Calculated properties

We ran DFT-PBEsol on MgYAlGe2 (P3m1) and found that its density of states within about 0.2 eV of the Fermi energy is 0.175 states/eV per atom.
We ran vdW-DF3-opt2 on In4S3SeTe2 (R3m) (on the lattice of Sb4S3SeTe2) and found that its density of states within about 0.2 eV of the Fermi energy is 0.181 states/eV per atom.
We ran r²SCAN+SOC on Nb3Au (Pm-3n) (+1% biaxial strain in the (110) plane, other dimensions held) and found that its density of states within about 0.2 eV of the Fermi energy is 1.422 states/eV per atom, its strain energy is 4.765 meV/atom and its direction-averaged in-plane stress σ_ip (positive for tension) is 4.087 GPa.
When Ge7C (Amm2) (-0.8% biaxial strain in the (001) plane) is calculated with DFT-PBEsol, the density of states within about 0.2 eV of the Fermi energy is 0.130 states/eV per atom, the strain energy is 1.059 meV/atom and the direction-averaged in-plane stress σ_ip (positive for tension) is -1.089 GPa.
We ran DFT (LDA) on MnFe2Si (Fm-3m) (-1.5% uniaxial strain along [001]) and found that its density of states within about 0.2 eV of the Fermi energy is 0.999 states/eV per atom, its Fermi velocity averaged over the Fermi surface is 1.336 10⁵ m/s, its spin polarisation of the electronic states near the Fermi level is 94.83 % and its largest local magnetic moment (spin contribution) is 2.261 μ_B.
When ordered Sr0.5Ca0.5Au (Fm-3m) is calculated with DFT (LDA), the density of states within about 0.2 eV of the Fermi energy is 0.639 states/eV per atom and the Fermi velocity averaged over the Fermi surface is 6.750 10⁵ m/s.
When Zr3S3Se2Te (P3m1) is calculated with optB86b-vdW, the density of states within about 0.2 eV of the Fermi energy is 0.211 states/eV per atom.
When Ru2PtCuAl2 (C2) is calculated with AM05, the density of states within about 0.2 eV of the Fermi energy is 0.637 states/eV per atom.
When GdB6 (Pm-3m) is measured, the ordered moment is 6.9 μB (for Gd, by neutron diffraction). We ran DFT-PBEsol on gadolinium hexaboride (Pm-3m) and found that its density of states within about 0.2 eV of the Fermi energy is 0.322 states/eV per atom, its spin polarisation of the electronic states near the Fermi level is -71.38 % and its largest local magnetic moment (spin contribution) is 6.779 μ_B.
We ran HSEsol on TiTaMoRh (F-43m) (remark: doubtful) and found that its density of states within about 0.2 eV of the Fermi energy is 0.305 states/eV per atom.
We ran DFT (LDA) on TiHfTaGe6 (P2) (at 4.5 GPa) and found that its density of states within about 0.2 eV of the Fermi energy is 0.299 states/eV per atom.
We ran DFT (r2SCAN) on YPt2Zn3 (Imm2) (on the lattice of YPt2Au3) and found that its density of states within about 0.2 eV of the Fermi energy is 0.376 states/eV per atom, its direction-averaged Drude plasma frequency is 4.023 eV and its ρ_0λ averaged over transport directions is 18.10 10⁻¹⁶ Ω m².
We ran optB88-vdW on Sc2Zr3N4 (P-3m1) (remark: doubtful) and found that its density of states within about 0.2 eV of the Fermi energy is 0.395 states/eV per atom.
We ran MS0 on Zr4Si2CN (P-3m1) (-2.25% biaxial strain in the (0001) plane) and found that its density of states within about 0.2 eV of the Fermi energy is 0.323 states/eV per atom, its strain energy is 14.17 meV/atom and its direction-averaged in-plane stress σ_ip (positive for tension) is -6.429 GPa.
We ran DFT (r2SCAN) on W2AlNi (Pmm2) (on the lattice of W2IrNi) and found that its density of states within about 0.2 eV of the Fermi energy is 0.842 states/eV per atom, its Fermi velocity averaged over the Fermi surface is 2.730 10⁵ m/s, its direction-averaged Drude plasma frequency is 4.222 eV and its ρ_0λ averaged over transport directions is 9.702 10⁻¹⁶ Ω m².
We ran DFT (LDA) on Pd5Pt (P4/mmm) (on the lattice of Pd5Ni) and found that its density of states within about 0.2 eV of the Fermi energy is 1.958 states/eV per atom.
When LaCu2Ga3 (P6/mmm) (-1.6% biaxial strain in the (10-10) plane) is calculated with AM05, the density of states within about 0.2 eV of the Fermi energy is 0.299 states/eV per atom and the direction-averaged in-plane stress σ_ip (positive for tension) is -3.417 GPa.
When Mg2NiAg (Fm-3m) (on the lattice of Mg2PtAg) is calculated with hybrid DFT (HSE06), the density of states within about 0.2 eV of the Fermi energy is 0.335 states/eV per atom and the largest local magnetic moment (spin contribution) is 0.001 μ_B.
When Ti2S2SeTe (P3m1) is calculated with TM, the density of states within about 0.2 eV of the Fermi energy is 0.320 states/eV per atom.
When Nb2In (I4/mmm) is calculated with DFT (LDA), the density of states within about 0.2 eV of the Fermi energy is 0.894 states/eV per atom and the Fermi velocity averaged over the Fermi surface is 3.262 10⁵ m/s.
We ran HSEsol on TaWS2Se2 (P3m1) (+1% biaxial strain in the (0001) plane) and found that its density of states within about 0.2 eV of the Fermi energy is 0.356 states/eV per atom.
We ran r²SCAN+rVV10 on TiPdNiGa (F-43m) and found that its density of states within about 0.2 eV of the Fermi energy is 0.777 states/eV per atom and its Fermi velocity averaged over the Fermi surface is 3.188 10⁵ m/s.
When PtGeSi (Imm2) is calculated with DFT (LDA), the density of states within about 0.2 eV of the Fermi energy is 0.423 states/eV per atom and the Fermi velocity averaged over the Fermi surface is 8.358 10⁵ m/s.
When LuLaC2 (R-3m) is calculated with DFT-PBEsol, the density of states within about 0.2 eV of the Fermi energy is 1.239 states/eV per atom, the arithmetic mean of the Voigt and Reuss shear moduli is 29.55 GPa, the polycrystalline Young's modulus (Hill) is 81.37 GPa, the elastic stiffness coefficient c11 is 170.2 GPa, the elastic stiffness coefficient c12 is 73.90 GPa and the elastic stiffness coefficient c13 is 84.06 GPa.